DFT results

According to r²SCAN+D3(BJ), tetragonal Cs₂AuBr (space group P4/mmm) has a calculated band gap of 2.64 eV.
At the HSE06 level, chalcopyrite magnesium silicon nitride (space group I4̄2d) shows a calculated band gap of 4.79 eV. Measurements on MgSiN2 (wurtzite-type superstructure, orthorhombic, Pna21) find a band gap of 5.6 eV (powder, X-ray absorption and emission spectroscopy).
According to HSE06, tetragonal B₂PSb (space group P4̄m2) (+1.12% [110]/[001] shear strain) has a calculated band gap of 1.22 eV.
According to r²SCAN, trigonal Ta₂TiSi₂C₅ (space group P3m1) (ε_biax = -3% in the (112̄0) plane) has a calculated band gap of 0.00 eV.
At the HSE06 level, Nb2MoZn (space group P4/mmm) shows a calculated band gap of 0.00 eV.
According to PBEsol+U, ScSi2 (space group P6/mmm) has a calculated band gap of 0.00 eV.
According to HSE06, monoclinic Sn₃GeS₈ (space group C2) has a calculated band gap of 3.14 eV.
According to HSE06, tetragonal TiNbMoGa (space group P4mm) has a calculated band gap of 0.00 eV.